* orthorhombic PdNi3GeSi (space group Pmma, no. 51): GGA-PBE longest Pd–X distance (X = first-shell neighbor) 2.815 Å
* cubic Laves phase ScCo2: revPBE magnetic moment per atom 0.61 μB per atom
* Cs2S3 (space group Cmc21): GGA-PBEsol (remark: without LO-TO splitting) maximum zone-center phonon frequency (no LO-TO splitting) 460 cm-1
* rhombohedral Zn2AsBr (space group R3m, no. 160): PBE+D3 E_f -0.43 eV atom⁻¹
* hexagonal WMoS4 (space group P-6m2, no. 187): LDA theoretical bandgap energy 0.77 eV; vs lab value: WMoS4 (alloy, P63/mmc): band gap = 1.4 eV (photoluminescence at ambient conditions)
* cubic TlPbI3 (space group Pm-3m, no. 221): GGA-PBEsol crystallographic density Dx 5.618 g/cm³, ⟨dNN⟩ 3.337 Å, length of lattice vector a 6.164 Å, average distance from the Tl site to its 12 nearest neighbors 4.358 Å; vs lab value: TlPbI3 (Cmcm): density = 6.39 g/cm³ (single crystal)
* tetragonal AgScNb2O7 (space group I-4m2, no. 119), P = 2.5 GPa: HSE06+D3(BJ)-ATM theoretical minimum direct band gap 1.857 eV
* tetragonal ScVZn2 (space group P4/mmm, no. 123), ferromagnetic (110) planes stacked antiferromagnetically: LDA density of states within about 0.4 eV of the Fermi energy 0.928 states/eV per atom, maximum atom-resolved spin moment 1.022 μB
* HfZrNbSe6, isolated sheet: GGA-PBE E_f -1.14 eV atom⁻¹
* rhombohedral AgBiSeTe (space group R3m, no. 160), (11-20)-plane biaxial strain: +1.2%: GGA-PBEsol volume 32.1 Å³ per atom
* triclinic Co2Ir2NiCu3 (space group P1, no. 1): LAK magnetic moment per atom 0.76 μB per atom
* monoclinic NaMn6TlO12 (space group P2, no. 3): PBE+U length of lattice vector a 5.148 Å, length of lattice vector b 8.871 Å, cell parameter along the c axis 6.492 Å, β (conventional cell) 103.9 °